First-principles data

Crystal & Symmetry & System & Theory & Remark & Result & experimental value \\
\hline
HgCd4Se5 & I-4 & - & r²SCAN & - & formation energy -0.7 eV atom⁻¹ & - \\
Nb$_{2}$Mn$_{3}$Ge & R-3m & - & MACE-MPA-0 (machine-learned potential) & - & Hill-averaged shear modulus G$_{H}$ 64.76 GPa; Hill-averaged Young's modulus 172.4 GPa; single-crystal elastic constant C11 278.9 GPa; single-crystal elastic constant C12 150.4 GPa; single-crystal elastic constant C13 104.4 GPa; single-crystal elastic constant C33 263.2 GPa & - \\
V4SiS8 & F-43m & - & PET-OMat-S (machine-learned potential) & - & Hill-averaged shear modulus G$_{H}$ 37.89 GPa; Hill-averaged Young's modulus 96.96 GPa; single-crystal elastic constant C11 124.4 GPa; single-crystal elastic constant C12 47.64 GPa; single-crystal elastic constant C44 37.57 GPa; Poisson's ratio (Hill) 0.279 & - \\
gamma-Ge$_{3}$N$_{4}$ & Fd-3m & +2% strain applied along the [001] axis & PET-OMAD-S (machine-learned potential) & without LO-TO splitting & highest Γ-point phonon frequency 808 cm⁻¹ & unstrained Ge3N4 (Fd-3m): highest zone-centre phonon 854 cm⁻¹ (polycrystal, Raman) \\